- Mg7V (I4/mmm, No. 139), ε_biax = +1.2% in the (110) plane: PBE net moment 0.0 μB/atom
- C15 YFe2, ε_biax = -3% in the (111) plane: PBE net moment 1.0 μB/atom; vs experiment: unstrained YFe2 (Fd-3m): saturation moment per atom 1 μB (10 K, saturation magnetisation)
- TaGe (F-43m, No. 216): r2SCAN density of states within about 0.2 eV of the Fermi level 0.684 states/eV per atom, mean Fermi velocity 4.371 10⁵ m/s, elastic constant C11 111.1 GPa, elastic constant C12 89.88 GPa, elastic constant C44 -6.91 GPa
- SrHfTe6, sheet, +2% biaxial strain in its plane: PBEsol density of states within about 0.2 eV of the Fermi level 0.422 states/eV per atom, energy relative to the unstrained cell 10.71 meV/atom, mean in-plane stress, positive in tension 3.472 N/m
- ordered Ga0.2Al0.8P (R3m, No. 160): PBEsol elastic constant C13 45.95 GPa, elastic constant C33 167.8 GPa, elastic constant C44 41.39 GPa, Poisson's ratio (Hill average) 0.270, Vickers hardness (empirical estimate) 7.094 GPa, longitudinal speed of sound in a polycrystal 7.424 km/s
- B2PN, two-dimensional crystal: PBE lattice constant a 2.834 Å, lattice constant b 5.054 Å, mean distance to the nearest neighbour 1.564 Å, height between the outermost atoms 0.000 Å, shortest distance from N to its first shell of neighbours 1.458 Å, longest distance from N to its first shell of neighbours 1.556 Å
- AgTaS3 (R3c, No. 161): PBEsol bulk modulus 87 GPa
- Cr6RuIrN2 (P4/mmm, No. 123), ε_biax = +3% in the (001) plane: PBE volume 12 Å³/atom
- IrMoO5 (Amm2, No. 38), ε_biax = +1.6% in the (001) plane: PBE volume 14 Å³/atom
- L21 MnFe2Al: PBEsol (remark: not the ground state) energy of formation -0.2 eV/atom
- sarcopside-type Ni3P2O8 (P2_1/c, No. 14), uniaxially strained by +3% along [010]: PBEsol longest distance from Ni to its first shell of neighbours 2.158 Å, mean transverse strain -0.834 %
- La2Pd2Bi (P4/mbm, No. 127): PBE (remark: without LO-TO splitting) top optical phonon 148 cm-1
- ordered Hf0.8Zr0.2N (R-3m, No. 166), ε_biax = +1% in the (010) plane: PBE density of states within about 0.2 eV of the Fermi level 0.312 states/eV per atom
- STO (P4mm, No. 99), at p = 1.5 GPa: PBEsol lattice constant a 3.885 Å, lattice constant c 3.888 Å, density 5.192 g/cm³, mean distance to the nearest neighbour 2.088 Å, shortest distance from Ti to its first shell of neighbours 1.914 Å, longest distance from Ti to its first shell of neighbours 1.974 Å; vs experiment: SrTiO3 (perovskite, Pm-3m) at ambient pressure: density 5.12 g/cm³ (from unit-cell volume)
- ordered Sn0.2Si0.8C (P3m1, No. 156): GFN1-xTB (tight binding) mean electron mass 0.75 m_e
- delta3-molybdenum mononitride, ε_biax = +1.2% in the (0001) plane: r2SCAN density of states within about 0.4 eV of the Fermi level 0.371 states/eV per atom
- La3GeI5 (P-1): HSE06@PBE calculated band gap 0.9 eV
- γ-germanium nitride (Fd-3m, No. 227): PBE volume 10 Å³/atom
- ZnHfF6 (Fm-3m, No. 225), ε_biax = -3.6% in the (110) plane: PBEsol volume 16 Å³/atom
- SnGe2O6 (C2/c, No. 15), ε_biax = +1% in the (001) plane, all other strains zero: PET-MAD-S 1.6 (machine-learned potential) (remark: without LO-TO splitting) top optical phonon 962 cm-1
- HfSn2GeO8 (Pm, No. 6), lattice parameters set to HfTi2GeO8 values: PBEsol elastic Debye temperature 210.6 K
- β-silicon carbide, under uniaxial strain of +3% in the [110] direction, other dimensions fixed: PBEsol hole mass (harmonic mean over directions) 0.488 m_e, energy relative to the unstrained cell 13.86 meV/atom, uniaxial stress, positive in tension 13.98 GPa; vs experiment: unstrained SiC (3C, F-43m): hole mass 0.45 m_e
- Ru2NiSi6 (I4/mmm, No. 139): PET-OMat-S (machine-learned potential) (remark: without LO-TO splitting) top optical phonon 335 cm-1
- cubic BaSnO3 (Pm-3m), +0.5% uniaxial strain along [001]: PBEsol calculated smallest direct gap 1.277 eV; vs experiment: unstrained BaSnO3 (Pm-3m): smallest direct gap 3.5 eV (single crystal, onset of direct absorption, approximate, ellipsometry)
- Co2P (Fm-3m): PBEsol lowest optical phonon at the zone centre (negative if imaginary) 312.4 cm⁻¹
- Hf4Ti3N7 (C2/m), +2% uniaxial strain along [010]: PET-OMAD-S (machine-learned potential) volume 11 Å³/atom
- Si2GeN4 (P2_1/m, No. 11), ε_biax = +2.4% in the (100) plane, all other strains zero: LDA calculated band gap 3.2 eV
- Co3PdB2 (Fmm2, No. 42): PET-OMat-S (machine-learned potential) energy of formation -0.1 eV/atom
- K2VAsO6 (Fm-3m), at 9 GPa: HSE06 calculated band gap 1.8 eV
- CoNiSi4 (P4/mmm, No. 123), uniaxially strained by -0.75% along [001]: PBE density of states within about 0.2 eV of the Fermi level 0.194 states/eV per atom
- Ag5In3Sb4 (Pmm2), -0.8% biaxial strain in the (001) plane: PBEsol volume 23 Å³/atom
- ordered Hf0.25Ti0.75O2 (C2/m, No. 12), ε_biax = -1% in the (100) plane: PBE hole mass (harmonic mean over directions) 3.027 m_e